Al2Ga3P5 (Imm2, orthorhombic), (100) slab, 7.7 Å film by HISS (remark: doubtful: it includes the strain energy of another functional's geometry) => surface energy 1.0 J/m2
HgCd4O5 (C2/m, monoclinic), S_O (next to 6 Cd), 1 in 15 by r²SCAN+D3(BJ)-ATM => density of states within about 0.4 eV of the Fermi level 0.269 states/eV per atom
Sn5CdSe6 (C2/m, monoclinic), (010) slab, 12.5 Å film by HSE06 => electron affinity 3.7 eV
Cd2KF5 (Immm, orthorhombic) by DD-PBE0 => computed widest gap near the Fermi level 8.132 eV, computed gap between filled and empty levels 8.132 eV
CsIO3 (Pmn21), Ge substituting for I, 1 in 6 by PBEsol (remark: doubtful: it relaxed to a cell whose proportions differ from the given one's by over 8%) => net spin moment of the cell 0.538 μB, largest spin moment on one atom 0.093 μB
MgCd5SeTe5 (Pm), As substituting for Te (site 1 of 5), 1 in 10 by r²SCAN => substitution energy 1.6 eV
In4Cu4Pd4ZrHf3 (P-43m, cubic) by PET-MAD-S 1.6 (machine-learned potential) => shear modulus (Hill average) 49.60 GPa, Young's modulus (Hill average) 132.1 GPa, highest zone-centre vibration of the computed cell 198.5 cm⁻¹, energy of mixing from ZrPdCuIn and HfPdCuIn in the F-43m structure -1.031 meV/atom, Poisson's ratio (Hill average) 0.332, longitudinal speed of sound in a polycrystal 4.267 km/s
A15 PtV3 (Pm-3n, cubic) by PBEsol => lattice constant a 4.754 Å [experiment: a = 4.814 Å (A15)]
CoTiSi (P-62m, hexagonal) by TM => density of states within about 0.4 eV of the Fermi level 0.679 states/eV per atom
CsCl2 (I4/mmm, tetragonal) by GW (G0W0@r²SCAN) => computed widest gap near the Fermi level 4.946 eV, computed gap between filled and empty levels 4.946 eV
Nb4Ba3O12 (Im-3m, cubic) by BEEF-vdW (remark: doubtful) => density of states within about 0.4 eV of the Fermi level 0.185 states/eV per atom
TiS3 (P21/m, monoclinic) by r²SCAN+D3(BJ)-ATM => computed widest gap near the Fermi level 0.490 eV, computed gap between filled and empty levels 0.490 eV [experiment: band gap 0.9 eV (77 K, photocurrent spectroscopy)]
In5Cl3I2 (C2/m, monoclinic) by PBEsol (remark: doubtful: it relaxed to a cell whose proportions differ from the given one's by over 8%) => volume 33 Å³/atom
Zn2STe (Cm, monoclinic), S_Zn× (site 2 of 6), 36-atom cell by PBEsol (remark: doubtful: it relaxed to a cell whose proportions differ from the given one's by over 8%) => computed widest gap near the Fermi level 0.328 eV, computed gap between filled and empty levels 0.328 eV [experiment: undoped ZnS0.5Te0.5 (alloy): band gap 2.36 eV]
AgLuTe2 (P-421m, tetragonal), (100) slab, 6.9 Å film by r²SCAN+SOC (remark: doubtful: it includes the strain energy of another functional's geometry) => surface energy 0.4 J/m2
TaCoAl2 (P4/mmm) by PBEsol => formation energy -0.4 eV/atom
wolframite-type WNiO4, C_O (next to 2 Ni and 1 W), 1 in 16 by r²SCAN (remark: not the ground state) => net spin moment of the cell 8 μB, largest spin moment on one atom 1.678 μB
CuAgCo2 (Cm, monoclinic), Cu_Co× (next to 9 Co and 3 Cu), 36-atom cell by r²SCAN => mean outward shift of the defect site's first shell of neighbours 0.027 Å, largest shift of a host atom 0.046 Å
Sn3Ge3Si2 (Pm, monoclinic), Tl_Sn (next to 2 Ge, 1 Si and 1 Sn), 1 in 12 by MACE-MPA-0 (machine-learned potential) => substitution energy 0.9 eV
Al2Ga2As3Sb (Cmm2, orthorhombic), Ge_As (site 1 of 2), 1 in 12 by WC => computed widest gap near the Fermi level 0.383 eV, computed gap between filled and empty levels 0.000 eV
TiZr4Hf3N8 (R-3m, rhombohedral), Cl_N (next to 3 Hf and 3 Zr), 1 in 16 by HSE06 => substitution energy 5.2 eV
RhIrBaB2 (I-4m2, tetragonal) by HSE12s => density of states within about 0.2 eV of the Fermi level 0.168 states/eV per atom
TiNb2HfO8 (Imm2, orthorhombic), (010) slab, 10.1 Å film by PBEsol (remark: doubtful: a label or description may not fit the structure that was computed) => surface energy 0.7 J/m2
ThPbI6 (P-31c), Se substituting for I, 1 in 24 by r²SCAN => net spin moment of the cell 1 μB, largest spin moment on one atom 0.516 μB
In2Ge2O7 (Fd-3m, cubic), Sr_In, 1 in 8 by PET-OMat-S+D3(BJ) (machine-learned potential) => substitution energy -2.0 eV
Zn5Au (P21/m, monoclinic), (010) slab, 8.0 Å film by AM05 => density of states within about 0.2 eV of the Fermi level 0.254 states/eV per atom
AlIn7P8 (Fmm2, orthorhombic), P_In× (site 1 of 3), 32-atom cell, from the pure elements by TM (remark: doubtful: it includes the strain energy of another functional's geometry) => formation energy 2.4 eV
Ti2In2N (R-3m), (10-11) surface, 10.8 Å film by HSE06 => work function 3.4 eV
CuRbO2 (C2/c, monoclinic) by r²SCAN => shortest distance between two atoms 1.827 Å
GeBiTe3 (P-31m, trigonal) by r²SCAN+D3(BJ) => hole mass (harmonic mean over directions) 0.391 m_e
HfRb2ClBr5 (I4mm, tetragonal), Se_Br (5-fold site), 1 in 20 by PBEsol => net spin moment of the cell 1 μB, largest spin moment on one atom 0.502 μB
D019 Ir3Mo by rMS-RPBEl => density of states within about 0.4 eV of the Fermi level 0.591 states/eV per atom